DFT results

Q: What does r2SCAN+rVV10 give for CsYbCl3 (Pm-3m)?
A: The formation energy is -2.62 eV/atom.

Task: estimate the r2SCAN result for monoclinic Mg3Rh (C2/m, monoclinic).
Answer: formation energy -0.34 eV/atom

Task: estimate the r2SCAN result for K2HgNiF6 (Fm-3m).
Answer: formation energy -2.38 eV/atom

Q: What does r2SCAN give for triclinic LiSO3F (P1, triclinic)?
A: The formation energy is -1.89 eV/atom.

Q: What does r2SCAN give for orthorhombic KGe2N3 (Cmc2_1, orthorhombic)?
A: The formation energy is -0.27 eV/atom.

Task: estimate the r2SCAN result for hexagonal RbTaF6 (P6_3/mmc, hexagonal).
Answer: formation energy -3.50 eV/atom

Task: estimate the HSE06 result for tetragonal CsAuI3 (I4/mmm).
Answer: formation energy -0.80 eV/atom

Q: What does r2SCAN+rVV10 give for Cs2P4S11 (P1)?
A: The formation energy is -0.57 eV/atom.

Q: What does PBE give for hexagonal LaIrSi (P6_3/mmc, hexagonal)?
A: The formation energy is -0.92 eV/atom.

Q: What does r2SCAN give for orthorhombic Cs3CuCoO4 (Immm, orthorhombic)?
A: The formation energy is -1.30 eV/atom.

Task: estimate the r2SCAN+U result for triclinic BaCoSiO4 (P1, triclinic).
Answer: formation energy -2.73 eV/atom

Q: What does r2SCAN0 give for rhombohedral Fr2KLaCl6 (R-3, rhombohedral)?
A: The formation energy is -2.52 eV/atom.

Task: estimate the r2SCAN+D4 result for triclinic P2O2NH7 (P1, triclinic).
Answer: formation energy -0.63 eV/atom

Task: estimate the r2SCAN+rVV10 result for FeCr2S4 (C2/m).
Answer: formation energy -0.91 eV/atom
In experiments on FeCr2S4 (Fd-3m), the formation enthalpy is -488 kJ/mol, or -0.723 eV per atom (at 298 K, by galvanic cell measurements).

Task: estimate the PBE result for Ra2ScPaO6 (Fm-3m).
Answer: formation energy -3.29 eV/atom

Task: estimate the r2SCAN+rVV10 result for TbHTe (P-6m2).
Answer: formation energy -1.40 eV/atom

Q: What does r2SCAN+rVV10 give for rhombohedral Li7N2Br (R-3m, rhombohedral)?
A: The formation energy is -0.72 eV/atom.

Task: estimate the r2SCAN result for rhombohedral CoFe2VO6 (R3, rhombohedral).
Answer: formation energy -1.84 eV/atom

Task: estimate the r2SCAN+rVV10 result for monoclinic BiSb2I2 (C2/m, monoclinic).
Answer: formation energy -0.23 eV/atom

Q: What does HSE06 give for monoclinic Cs2Cu2SnSe4 (Cm, monoclinic)?
A: The formation energy is -0.71 eV/atom.

Q: What does HSE06 give for monoclinic Cu4SiAs2P6 (C2/c, monoclinic)?
A: The formation energy is -0.15 eV/atom.

Q: What does r2SCANh give for NaIrS2 (R-3m)?
A: The formation energy is -0.91 eV/atom.

Q: What does r2SCAN give for tetragonal Os2Zn2In (I4/mmm, tetragonal)?
A: The formation energy is 0.38 eV/atom.

Task: estimate the r2SCAN+rVV10 result for Ba2P (P-3m1).
Answer: formation energy -1.02 eV/atom